cubic Ba2ErPO6 (Fm-3m, #225); MACE-MPA-0 (machine-learned potential); bulk modulus B0: 132 GPa
rock-salt SrO (Fm-3m, #225); MACE-MPA-0 (machine-learned potential); average volume per atom: 17.6 A^3/atom; vs expt.: volume 17.19 Å³/atom (298 K, diffraction)
Rb3KPo2 (P-4m2); DFT-PBEsol; average volume per atom: 51.8 A^3/atom
trigonal MnSF (P3m1, #156); PBEsol+DMFT (remark: not the ground state); long-time d-shell moment in the paramagnet (maximum over sites): 4.266 μ_B; max. d-shell μ_inst: 4.366 μ_B
monoclinic Cd5ZnSeS3Te2 (Cm, #8), (010)-plane biaxial strain: -1%; hybrid DFT (HSE06); average volume per atom: 27.8 A^3/atom
orthorhombic CrTiTaC3 (Imm2, #44); DFT-PBEsol (remark: doubtful: it relaxed to a cell whose proportions differ from the given one's by over 8%); total magnetic moment per atom: 0.24 Bohr magnetons per atom
lonsdaleite Ge, +2% [1-100] uniaxial strain; DFT (r2SCAN); strain energy per atom: 3.814 meV/atom; uniaxial stress σ (positive in tension): 2.682 GPa
tetragonal GaAl2P2Sb (I-4m2, #119), pressurized to 3 GPa; hybrid DFT (HSE06); calculated bandgap: 1.54 eV
B4AsP3 (Cm); DFT-PBEsol; formation enthalpy: -0.31 eV atom⁻¹
zinc-blende InP (F-43m, #216); PET-OMAD-S (machine-learned potential); isotropic average of the lattice thermal conductivity tensor at 300 K: 61.88 W/(m·K); average κL at 300 K (isotopically pure): 62.52 W/(m·K); vs expt.: thermal conductivity 68 W/(m K) (cubic, 300 K)
trigonal TiSi4C5 (P3m1, #156); PET-MAD-S 1.6 (machine-learned potential); bulk modulus B0: 197 GPa
orthorhombic ordered NbW0.5Mo0.5 (Cmm2, #35); hybrid DFT (HSE06); calculated bandgap: 0.00 eV
GeSi5 (Imm2), -2.25% uniaxial strain along [010], other dimensions held; optB88-vdW; calculated lowest direct band-gap energy E_dir: 1.044 eV
rhombohedral Pb4CdSTe4 (R-3m, #166); DFT (r2SCAN); average electron effective mass: 0.19 m₀
NaAgBr6 (R-3); DFT-PBEsol; average volume per atom: 28.5 A^3/atom
tetragonal Cu2GaAlSe4 (I-4, #82), +5.4% [110]/[001] shear strain; hybrid DFT (HSE06); mean nearest-neighbour (NN) spacing: 2.411 Å; shortest Se–X distance (X in the first shell): 2.387 Å; maximum first-shell bond length around selenium: 2.450 Å
CdI2-type SnSe2, +3% [11-20] uniaxial strain; DFT (LDA); average volume per atom: 24.8 A^3/atom; vs expt.: unstrained SnSe2 (P-3m1): volume 25.64 Å³/atom (diffraction)
rhombohedral Ti6WO12 (R-3, #148); DFT-PBEsol; lowest zone-centre optic mode frequency (negative when imaginary): 107.0 cm⁻¹
orthorhombic AlVO4 (Cmcm, #63); DD-RSH-CAM; calculated bandgap: 6.57 eV
hexagonal CSi3 (P-6m2, #187), (0001)-plane biaxial strain: +0.75%; DFT (r2SCAN) (remark: without LO-TO splitting); highest-frequency Γ mode without LO–TO splitting: 756 cm⁻¹
hexagonal BN (P-6m2, #187), pressurized to 4.5 GPa; r2SCAN+rVV10 (remark: doubtful: two programs disagree under rev-vdW-DF2); isotropic average of the lattice thermal conductivity tensor at 300 K: 332.4 W/(m·K); phonon thermal conductivity perpendicular to the c-axis at 300 K: 488.1 W/(m·K); average κL at 300 K (isotopically pure): 398.5 W/(m·K); vs expt.: BN (P63/mmc) at ambient pressure: thermal conductivity 390 W/(m K) (polycrystal, in the basal plane, 295 K, steady state); BN (cubic, F-43m) at ambient pressure: thermal conductivity 6 W/(cm K) (300 K)
tetragonal Sr2Ca2SbBiO (I4mm, #107), -1% [001] uniaxial strain; DFT-PBEsol; lowest zone-centre optic mode frequency (negative when imaginary): 63.68 cm⁻¹
CsCl-type RuAl, uniaxial [111] strain of -4.5%, laterally clamped; DFT-PBEsol; density of electronic states g(E) within roughly 0.2 eV on either side of the Fermi level: 0.721 states/eV per atom; Fermi-surface average of vF: 5.970 10⁵ m/s; intraband plasma frequency ωp (isotropic average): 8.178 eV; basal-plane Drude plasma energy ħω_p: 8.121 eV; c-axis unscreened plasma energy: 8.292 eV; orientation-averaged ρλ product: 5.411 10⁻¹⁶ Ω m²
monoclinic BeZnTeS (Pm, #6); SG4 (remark: doubtful); orientationally averaged effective hole mass (harmonic average): 0.468 m₀